Task: estimate the PBEsol+D3(BJ) result for NaBeAs (P-6m2).
Answer: computed E_g^dir 1.487 eV

Task: estimate the DFT-LDA result for Ba1 Cu2 O2 (I4_1/amd, #141).
Answer: computed E_g^dir 1.338 eV

Task: estimate the DD-r2SCANH result for calcium thioaluminate (R-3m, #166).
Answer: computed E_g^dir 3.670 eV
Experimentally, CaAl2S4 (Fddd) has a band gap of 4.83 eV (single crystal, 13 K, optical absorption).

Task: estimate the DFT-LDA result for zinc-blende aluminum phosphide.
Answer: computed E_g^dir 2.983 eV
Experimentally, it has a smallest direct gap of 3.62 eV (zincblende, 298 K).

Task: estimate the HSE06 hybrid DFT result for Sr3Ca3SnS8 (R-3m) (+3% uniaxial strain along [11-20]).
Answer: computed E_g^dir 2.029 eV

Task: estimate the HSE06 hybrid DFT result for Ge1 Sb1 Sc1 Se4 (R3m, #160).
Answer: computed E_g^dir 0.463 eV

Task: estimate the HSE06 hybrid DFT result for Rb2ZrCl4Br2 (I4/mmm) (on the lattice of Rb2TiCl4Br2).
Answer: computed E_g^dir 4.218 eV
Measurements on unstrained Rb2ZrCl4Br2 (alloy, Fm-3m) find an optical gap of 3.78 eV (optical band gap).

Task: estimate the HSE12+SOC result for Bi4 O7 (P-1, #2) (under biaxial strain of +2% in the (001) plane, other dimensions fixed).
Answer: computed E_g^dir 2.674 eV
As measured, unstrained Bi4 O7 (P-1) has a band gap of 1.82 eV (powder, UV-vis diffuse reflectance).

Q: What does DFT (PBEsol) give for Rb2TeO3 (P321) (-0.75% biaxial strain in the (0001) plane)?
A: The computed E_g^dir is 3.664 eV.

Task: estimate the HSE06+D3(BJ) result for diindium pentatelluride (C2/m, #12) (+2.25% [010] uniaxial strain, lateral dimensions fixed).
Answer: computed E_g^dir 1.488 eV, strain-induced change in total energy 3.404 meV/atom and uniaxial stress σ (positive in tension) 1.500 GPa

Q: What does evGW0@r2SCAN give for Cd1 Cl4 Na2 (Cmmm, #65)?
A: The computed E_g^dir is 6.974 eV.

Task: estimate the HSE06+D3(BJ) result for Br2 H1 Sc1 (P6_3/mmc, #194).
Answer: computed E_g^dir 3.716 eV

Task: estimate the HISS result for emplectite CuBiS2 (at 4.5 gigapascals).
Answer: computed E_g^dir 1.873 eV
In experiments on CuBiS2 (Pnma) at ambient pressure, the band gap is 1.65 eV.

Q: What does HISS give for chalcopyrite copper aluminum disulfide (+1.5% (110) biaxial strain)?
A: The computed E_g^dir is 3.774 eV, the strain-induced change in total energy is 4.118 meV/atom and the avg. in-plane stress (+ = tension) is 2.345 GPa.
When unstrained CuAlS2 (chalcopyrite, I-42d) is measured, the band gap is 3.49 eV.

Task: estimate the HISS result for zirconium molybdate (C2/c, #15) (+2% [100] uniaxial strain, lateral dimensions fixed).
Answer: computed E_g^dir 5.109 eV

Task: estimate the HSE06 hybrid DFT result for Al4 As1 N1 P2 (Pmm2, #25) (uniaxially strained by -1% along [001]).
Answer: computed E_g^dir 1.629 eV